DFT results

| Formula | Symmetry | System | experiment | Method | Remark | Highest zone-center phonon [cm⁻¹] |
|---|---|---|---|---|---|---|
| indium aluminum oxide InAlO3 | R32, no. 155 | - | - | MACE-MPA-0+D3(BJ) (machine-learned potential) | without LO-TO splitting | 672 |
| Al2AsSb | P-4m2, no. 115 | fixed Al2PSb cell | - | PBEsol | without LO-TO splitting | 376 |
| CaPd2As2 | I4/mmm | -4.5% biaxial strain in the (001) plane | - | LDA | without LO-TO splitting | 258 |
| titanium carbide TiC | Fm-3m, no. 225 | fixed HfC cell | - | PBE | without LO-TO splitting | 311 |
| BiPSTe2 | R3m, no. 160 | - | - | PBE+D3(BJ) | without LO-TO splitting | 279 |
| cubic SrF2 | Fm-3m | - | highest zone-centre phonon 383 cm⁻¹ (fluorite, 300 K) | r2SCAN+D3(BJ) | doubtful; without LO-TO splitting | 301 |
| Li-Ru-In compound LiRuIn2 | Fm-3m, no. 225 | - | - | PBE | without LO-TO splitting | 328 |
| hafnium zirconium oxide HfZrO4 | Cmmm, no. 65 | (001) in-plane biaxial strain of +1.5%, no out-of-plane cell relaxation | - | PBE | without LO-TO splitting | 728 |
| indium gallium selenide InGaSe2 | P-6m2, no. 187 | - | - | revPBE+D3(BJ) | without LO-TO splitting | 298 |
| yttrium gallium nitride Y2Ga3N5 | I4/mmm, no. 139 | - | - | MACE-MPA-0 (machine-learned potential) | without LO-TO splitting | 787 |
| Co-Rh-Al compound Co4Rh3Al7 | P3m1, no. 156 | - | - | SevenNet-l3i5 (machine-learned potential) | without LO-TO splitting | 426 |
| lanthanum rhodium silicide LaRhSi3 | I4mm, no. 107 | sheared by +3.6% between the [100] and [001] axes | - | PBE | without LO-TO splitting | 356 |
| MgB2TiO6 | R-3, no. 148 | - | - | MACE-MPA-0 (machine-learned potential) | without LO-TO splitting | 1171 |
| trigonal Se | P3121 | - | highest zone-centre phonon 237 cm⁻¹ (trigonal selenium, single crystal, A1, Raman) | PBEsol | doubtful: it relaxed to a cell whose proportions differ from the given one's by over 8%; without LO-TO splitting | 201 |
| Ru2CSi | P2_1, no. 4 | - | - | MACE-MPA-0 (machine-learned potential) | without LO-TO splitting | 515 |
| KCNTe | Pbcm, no. 57 | - | - | PET-OMAD-S (machine-learned potential) | without LO-TO splitting | 2047 |
| PtPdFe2 | P4mm | - | - | PET-OMat-S (machine-learned potential) | without LO-TO splitting | 252 |
| Ti3Mo3Cu7 | R3m | - | - | EAM (force field) | without LO-TO splitting | 355 |
| Al2AsP | R3m, no. 160 | - | - | PBEsol | without LO-TO splitting | 439 |
| ZB InP | - | under uniaxial strain of -1.5% in the [110] direction | unstrained InP (zincblende, F-43m): highest zone-centre phonon 308.2 cm⁻¹ (4.2 K, quoted from earlier work) | PBEsol | without LO-TO splitting | 299 |
| B3 AlAs | - | under uniaxial strain of +4.5% in the [001] direction | unstrained AlAs (zinc blende, F-43m): highest zone-centre phonon 363 cm⁻¹ (Raman) | PBE | without LO-TO splitting | 340 |
| tungsten molybdenum nitride WMo5N6 | C2/m, no. 12 | - | - | PBEsol | without LO-TO splitting | 633 |
| CsCl-type PdLi | Pm-3m, no. 221 | - | - | optB86b-vdW | without LO-TO splitting | 384 |
| barium lead hafnium oxide BaPbHf2O6 | Pmm2, no. 25 | under uniaxial strain of +1.6% in the [001] direction | - | PBEsol | without LO-TO splitting | 747 |